Q: What does DFT-HSE06 give for LaAlN2 [I-42d]?
A: The calculated band gap is 3.27 eV.

Task: estimate the DFT-HSE06 result for XeF2 [I4/mmm].
Answer: calculated band gap 4.28 eV

Q: What does DFT-HSE06 give for GeSb3O6 [P2_1, no. 4]?
A: The calculated band gap is 2.58 eV.

Q: What does HSEsol give for ordered Mg0.25Cd0.75SiP2 [C2, no. 5]?
A: The calculated band gap is 1.89 eV.

Task: estimate the DFT-HSE06 result for HgAs2 [P4_32_12, no. 96].
Answer: calculated band gap 0.86 eV

As measured, Mg3CdTe4 (alloy, F-43m) has a band gap of 2.8 eV (film).
Q: What does DD-r²SCANH with spin-orbit coupling give for Mg3CdTe4 [P-4m2]?
A: The calculated band gap is 3.14 eV.

Task: estimate the r²SCANh result for NaAu [Fm-3m, no. 225].
Answer: calculated band gap 1.61 eV

As measured, FeAsSe (P21/c) has a band gap of 0.6 eV (arsenopyrite type, ceramic, thermal gap, from data at 600-900 K, resistivity versus temperature).
Task: estimate the DFT-HSE06 result for FeAsSe [P2_1/c, no. 14].
Answer: calculated band gap 1.16 eV

Q: What does DFT-HSE06 give for Zn(OH)2·H2O [P1, no. 1]?
A: The calculated band gap is 5.18 eV.

Q: What does r²SCAN0 give for La3Re5O22 [R-3, no. 148]?
A: The calculated band gap is 3.00 eV.

Task: estimate the DFT-HSE06 result for ordered LaGa1.5Al0.5N3 [P1, no. 1].
Answer: calculated band gap 2.68 eV

Task: estimate the DFT-r2SCAN result for Li4Au2InSn [R3m].
Answer: calculated band gap 0.00 eV

Task: estimate the DFT-HSE06 result for Ca2BiVO6 [Cmc21].
Answer: calculated band gap 4.21 eV

Q: What does DFT-HSE06 give for Ca2TeF2 [P-3m1, no. 164]?
A: The calculated band gap is 2.37 eV.

Task: estimate the DFT-HSE06 result for LiCaAlBi2 [P2/m, no. 10].
Answer: calculated band gap 0.13 eV

Task: estimate the r²SCANh result for GaVO4 [P2/c].
Answer: calculated band gap 2.62 eV